Calculated properties

xenotime yttrium phosphate, +6.75% shear strain between [100] and [001]; PET-MAD-S 1.6 (machine-learned potential) (remark: without LO-TO splitting); highest zone-center phonon frequency: 1024 cm-1; vs measured: unstrained YPO4 (I41/amd): highest zone-centre phonon 1056 cm⁻¹ (295 K, micro-Raman)
AgInAsCl (#156), +2% biaxial strain in the (0001) plane; r2SCAN meta-GGA (remark: without LO-TO splitting); highest zone-center phonon frequency: 225 cm-1
ScAlGa2N4 (R3m), +1.6% biaxial strain in the (0001) plane; DFT (PBE) (remark: without LO-TO splitting); highest zone-center phonon frequency: 667 cm-1
rock-salt barium selenide (#225); r2SCAN meta-GGA (remark: without LO-TO splitting); highest zone-center phonon frequency: 107 cm-1; vs measured: highest zone-centre phonon 100 cm⁻¹ (infrared reflection TO mode)
ordered Sn0.5Ge0.5Se, 2D sheet, -1% uniaxial strain along a shortest lattice vector; DFT (PBE) (remark: without LO-TO splitting); highest zone-center phonon frequency: 217 cm-1
Zn4SnSiO8 (#82); SevenNet-l3i5+D3(BJ) (machine-learned potential) (remark: without LO-TO splitting); highest zone-center phonon frequency: 836 cm-1
CoPtGeSi (Pmn21); MACE-MPA-0 (machine-learned potential) (remark: without LO-TO splitting); highest zone-center phonon frequency: 413 cm-1
GaBP2 (#156); PET-OMAD-S (machine-learned potential) (remark: without LO-TO splitting); highest zone-center phonon frequency: 716 cm-1
intermetallic YGa2 (#191), +3% uniaxial strain along [0001], other dimensions held; DFT (PBEsol) (remark: without LO-TO splitting); highest zone-center phonon frequency: 274 cm-1
ordered Ta0.25Nb0.75P (#5), +1.5% biaxial strain in the (001) plane; PET-OMat-S (machine-learned potential) (remark: without LO-TO splitting); highest zone-center phonon frequency: 379 cm-1
rhombohedral LAO; DFT (PBEsol) (remark: without LO-TO splitting); highest zone-center phonon frequency: 755 cm-1
GeSSe, sheet, +2.4% uniaxial strain in its plane, at right angles to a shortest lattice vector; DFT-LDA (remark: without LO-TO splitting); highest zone-center phonon frequency: 368 cm-1